When CdSiP2 (I-42d) (under 2 GPa pressure) is calculated with evGW0@r2SCAN, the calculated E_gap is 1.9 eV. As measured, CdSiP2 (I-42d) at ambient pressure has a band gap of 2.2 eV.

When Ba2ReH7 (Cm) (under biaxial strain of +1.6% in the (001) plane) is calculated with hybrid DFT (HSE06), the calculated E_gap is 2.5 eV.

When Rb2SrSnS4 (I-42m) (on the lattice of K2SrSnS4) is calculated with HSEsol, the calculated E_gap is 3.4 eV.

When SrCaO4 (C2) (under biaxial strain of -1.5% in the (001) plane) is calculated with hybrid DFT (HSE06), the calculated E_gap is 5.1 eV.

We ran DFT-PBEsol on LuNi2B2C (I4/mmm) (uniaxial ε_[001] = +1.5%, ε⊥ = 0) and found that its calculated E_gap is 0.0 eV. Measurements on unstrained LuNi2B2C (I4/mmm) find a band gap of 0 eV (a metal, no gap).

When InAl7N5AsP2 (Pm) (uniaxially strained by -1% along [010]) is calculated with hybrid DFT (HSE06), the calculated E_gap is 0.3 eV.

We ran CAM-B3LYP on BeMg3Te4 (Cm) (uniaxial ε_[010] = -1.5%, ε⊥ = 0) and found that its calculated E_gap is 6.0 eV.

We ran PBEsol+DMFT on NbPt (P4/nmm) (same cell size and shape as WPt) and found that its calculated E_gap is 0.0 eV. When unstrained NbPt (phase not stated) is measured, the band gap is 0 eV (a metal, no gap).

When zinc-blende CdS (F-43m) (-0.75% uniaxial strain along [111]) is calculated with vdW-DF2, the calculated E_gap is 0.6 eV. Experiment gives unstrained CdS (zincblende, F-43m) a band gap of 2.4 eV (300 K, direct).

When SrNaN (I4mm) is calculated with hybrid DFT (HSE06), the calculated E_gap is 1.0 eV.

When Lu2InF7 (Cmmm) is calculated with DD-r2SCANH, the calculated E_gap is 6.8 eV.

We ran optB88-vdW on GaAlSb2 (C2/m) (remark: doubtful: the gap is so narrow that the bands may be crossed or inverted) and found that its calculated E_gap is 0.1 eV.

We ran hybrid DFT (HSE06) on Zr2VB4 (Immm) (+2.4% biaxial strain in the (001) plane, other dimensions held) and found that its calculated E_gap is 0.0 eV.

When La2HfO5 (C2/c) is calculated with r2SCAN+D3(BJ)-ATM, the calculated E_gap is 3.8 eV.

We ran hybrid DFT (HSE06) on FePtNi10 (C2/m) (uniaxially strained by -1.6% along [010]) and found that its calculated E_gap is 0.0 eV.

When Er3As2S (P-3m1) (same cell size and shape as Sc3As2S) is calculated with DFT (r2SCAN) (remark: doubtful: the cell isn't fully relaxed), the calculated E_gap is 0.0 eV.